Q: What does PBE+D3(BJ) give for PtTe2 [P-3m1]?
A: The density of states within about 0.2 eV of the Fermi energy is 0.420 states/eV per atom, the mean carrier speed at the Fermi energy is 5.906 10⁵ m/s, the direction-averaged Drude plasma frequency is 5.013 eV, the free-carrier plasma energy in the ab plane is 5.205 eV, the bare c-axis plasma frequency ωp,c is 4.607 eV and the direction-averaged ρλ is 15.29 10⁻¹⁶ Ω m².
In experiments on it, the plasma energy is 3.43 eV (in the basal plane, at 10 K, from infrared reflectivity, on a single crystal).

Q: What does PBE give for TaCo2Ag [Fm-3m] (remark: doubtful)?
A: The density of states within about 0.2 eV of the Fermi energy is 0.402 states/eV per atom.

Q: What does PBE give for PtNi3Ge4 [Pm]?
A: The density of states within about 0.2 eV of the Fermi energy is 0.356 states/eV per atom.

Task: estimate the revTPSS result for AlVSi2S2 [P4mm].
Answer: density of states within about 0.2 eV of the Fermi energy 0.586 states/eV per atom

Task: estimate the LDA result for rock-salt ZnS [Fm-3m].
Answer: density of states within about 0.2 eV of the Fermi energy 0.280 states/eV per atom and mean carrier speed at the Fermi energy 3.688 10⁵ m/s

Q: What does PBEsol give for W2CoNi [Pmmm]?
A: The density of states within about 0.2 eV of the Fermi energy is 0.677 states/eV per atom and the mean carrier speed at the Fermi energy is 3.784 10⁵ m/s.

Task: estimate the PBE result for NdBi2O4Br [P4/mmm] (remark: doubtful).
Answer: density of states within about 0.2 eV of the Fermi energy 0.125 states/eV per atom and spin polarization around the Fermi energy 83.51 %

Q: What does WC give for ZrVSi2 [P21/m]?
A: The density of states within about 0.2 eV of the Fermi energy is 0.633 states/eV per atom.